When NiAs-type chromium monotelluride (space group P63/mmc) is calculated with DFT (PBE), the magnetization M is 1.80 μB/atom. Experiment gives it a saturation moment per atom of 1.25 μB. When triclinic Rb (rubidium) (space group P1) is calculated with DFT (PBE), the DOS near E_F (about ±0.4 eV) is 0.900 states/eV per atom. When the (11-20) surface of rhombohedral MgScGaO4 (space group R3m) (thickness t = 4.9 Å) is calculated with DFT (PBEsol), the EA is 2.56 eV. We ran DFT (PBE) on the neutral gallium vacancy in cubic ordered In0.75Ga0.25As (space group P-43m) (32-atom simulation cell) and found that its theoretical highest occupied to lowest unoccupied eigenvalue gap is 0.000 eV. When the (1 1 0) surface of cubic TiPdSi (space group F-43m) (thickness t = 4.1 Å) is calculated with HSE03 (remark: doubtful: the step to a band edge, which was taken from another method's bands, may not hold here), the E_vac − E_VBM is 4.34 eV. We ran Stillinger-Weber (force field) on monoclinic ordered Hg0.5Zn0.5Se0.25S0.25Te0.5 (space group Pm) and found that its VRH shear modulus G is 19.05 GPa, its Hill Young's modulus E_H is 51.99 GPa, its ω_max(Γ) of the simulation cell is 407.2 cm^-1 and its ΔE_mix vs. R3m HgZnSTe and R3m HgZnSeTe is 2.827 meV atom⁻¹. When the (001) surface of MnS2 (space group Fd-3m) (9.3 Å film) is calculated with DFT-LDA (remark: doubtful: it includes the strain energy of another functional's geometry), the surface energy per unit area is 0.74 J/m2. We ran DFT (PBEsol) on neutral indium on the scandium site (site 2 of 4) in rhombohedral Sc4In2AlN7 (space group R3m) (42-atom simulation cell, with respect to the elemental phases) (remark: doubtful: it includes the strain energy of another functional's geometry) and found that its energy of formation is 4.73 eV. When the (0 0 1) surface of cubic niobium monocarbide (thickness t = 9.0 Å) is calculated with DFT-LDA, the WF is 3.94 eV. Experimentally, NbC (Fm-3m) has a work function of 4.02 eV (298 K). We ran PBE+D3(BJ) on titanium at the vanadium position in hexagonal SbVS4 (space group P-6m2) (substitution level 1/4) and found that its substitution energy E_sub is -1.16 eV. When cubic Laves phase ZrV2 is calculated with DFT (PBE), the a is 7.353 Å, the theoretical density is 6.453 g/cm³, the average distance from each atom to its closest neighbor is 2.749 Å and the average distance from V to its 6 nearest neighbors is 2.600 Å. In the lab, it shows a = 7.45 Å (diffraction) and a density of 6.4 g/cm³. When hexagonal Zr6GaTe2 (space group P-62m) is calculated with DFT (PBE) (remark: doubtful), the DOS near E_F (about ±0.4 eV) is 0.708 states/eV per atom. We ran r2SCAN meta-GGA on a thin (110)-oriented layer of Al (aluminum) (~7 Å thick, outermost Al replaced by In) and found that its DOS near E_F (about ±0.2 eV) is 0.480 states/eV per atom. When the neutral selenium vacancy in monoclinic SnSSe (space group P21/m) (biaxially strained by +1.6% in the (100) plane ({0001} in hexagonal notation), cell of 24 atoms, elemental reference states) is calculated with PBE+D3(BJ), the energy of formation is 1.45 eV. We ran AM05 on the (1 1 0) surface of zinc-blende gallium arsenide (space group F-43m) (thickness t = 10.0 Å) and found that its E_vac − E_VBM is 4.80 eV. As measured, it has an ionisation energy of 5.5 eV (zinc blende, single crystal, (110) face, cleaved in UHV). When gallium at the silicon position (site 3 of 4) in trigonal ordered Sn0.2Si0.8C (space group P3m1) (substitution level 1/12) is calculated with r2SCAN meta-GGA (remark: doubtful: it includes the strain energy of another functional's geometry), the substitution energy E_sub is 2.05 eV. When a neutral Cu interstitial in Mg2TiGeO6 (space group R3) (40-atom cell) is calculated with DFT-LDA (remark: doubtful), the total spin moment m_s of the cell is 0.366 Bohr magnetons and the maximum atom-resolved spin moment is 0.093 Bohr magnetons. We ran HSE06 hybrid DFT on monoclinic Ga5N2PAs2 (space group Cm) and found that its theoretical band-gap energy is 0.00 eV. When cubic ordered Mg0.5Zn0.5In2O4 (space group F-43m) is calculated with DFT (PBEsol), the bulk elastic modulus is 146 GPa. When the (1 0 0) surface of monoclinic ordered GaP0.5As0.5 (space group C2/m) (thickness t = 19.7 Å) is calculated with PBE+D3, the E_vac − E_VBM is 4.54 eV. When the (1 0 0) surface of monoclinic ordered W0.5Mo0.5Si2 (space group C2/m) (thickness t = 11.8 Å) is calculated with optB88-vdW, the DOS near E_F (about ±0.2 eV) is 0.402 states/eV per atom. When a sheet of α-SnSe (space group Pnma) (2 layers) is calculated with DFT-LDA, the EA is 3.85 eV. Experiment gives SnSe (orthorhombic (GeS-type, Pnma)) an electron affinity of 4.03 eV ((100) face, photoemission plus optical absorption). We ran r2SCAN meta-GGA on the (11-20) surface of rhombohedral LaAlH6 (space group R-3m) (thickness t = 9.7 Å) and found that its EA is 2.96 eV. When the (1 1 0) surface of stishovite (silica) (space group P42/mnm) (thickness t = 9.0 Å) is calculated with rigid-ion Morse (force field), the surface energy per unit area is 1.99 J/m2. Experiment gives SiO2 (amorphous) a mean surface energy of 0.259 J/m² (296 K, surface in air, HF solution calorimetry). We ran r2SCAN meta-GGA on the (11-20) surface of trigonal ordered Sn0.25Si0.25Ge0.5 (space group P3m1) (hydrogen-terminated film, 6.2 Å thick) (remark: doubtful: it includes the strain energy of another functional's geometry) and found that its excess energy per unit surface area vs. the bulk and free H2 molecules is 0.283 J/m2. We ran PBE0@PBE on a sheet of Sb4SeTe5 (space group Cm) (2 layers) (remark: doubtful) and found that its EA is 4.19 eV. When tetragonal Sr2HfRuO6 (space group I4/m) is calculated with PBE+rVV10L, the magnetization M is 0.20 μB/atom. We ran DFT (PBE) on the (1 1 1) surface of fcc silver (thickness t = 16.8 Å) and found that its surface energy per unit area is 0.73 J/m2. Experiment gives Ag (Fm-3m) a mean surface energy of 1.14 J/m² (crystal-vapor). We ran AM05 on chromium at the molybdenum position in hexagonal Mo3InSe3 (space group P63/m) (substitution level 1/12) (remark: doubtful: it includes the strain energy of another functional's geometry) and found that its substitution energy E_sub is 0.27 eV. We ran LDA (VWN) on monoclinic ordered Sn0.5Ge0.5Se0.5Te0.5 (space group P21/m) and found that its hole effective mass (harmonic mean over directions) is 0.358 m₀. When lead at the indium position in monoclinic ordered In0.25Ga0.5Al0.25Sb (space group Pm) (substitution level 1/4) is calculated with HSE06+D3(BJ) (remark: doubtful), the total spin moment m_s of the cell is 1 Bohr magnetons. When the (0 0 1) surface of tetragonal lanthanum niobate (thickness t = 14.7 Å) is calculated with r2SCAN meta-GGA (remark: doubtful: it includes the strain energy of another functional's geometry), the surface energy per unit area is 0.81 J/m2.